DFT results

We ran DFT (r2SCAN) on monoclinic Ca4LaO(BO3)3 (Cm) and found that its V/N is 13 Å³/atom. Experimentally, Ca4LaO(BO3)3 (Cm) has a volume of 13.01 Å³/atom (diffraction).
When hexagonal MnP2O7 (P6_3/m) is calculated with r²SCAN+U, the V/N is 12 Å³/atom.
When monoclinic TiNi6Zn5 (P2/m) is calculated with DFT (r2SCAN), the V/N is 12 Å³/atom.
When orthorhombic HfZr2N4 (Pnma) is calculated with r²SCANh, the V/N is 12 Å³/atom.
We ran DFT (r2SCAN) on orthorhombic BaPdP2O7 (Pnma) and found that its V/N is 15 Å³/atom.
We ran r²SCAN+U on Ni5O6 (C2/m) and found that its V/N is 10 Å³/atom.
When Ti7Nb(CO3)16 (P-1) is calculated with r²SCANh, the V/N is 12 Å³/atom.
We ran r²SCAN+rVV10 on rhombohedral YCr(BO3)2 (R-3) and found that its V/N is 10 Å³/atom.
When cubic Ti7WN8 (Fm-3m) is calculated with DFT (r2SCAN), the V/N is 10 Å³/atom.
When triclinic HoTi53C27N27 (P1) is calculated with DFT (r2SCAN), the V/N is 10 Å³/atom.
When Ba9In4 (I4/m) is calculated with DFT (r2SCAN), the V/N is 46 Å³/atom.
We ran DFT (r2SCAN) on NdFeO3 (Pnma) and found that its V/N is 12 Å³/atom. Measurements on it find a volume of 11.82 Å³/atom (293 K, diffraction).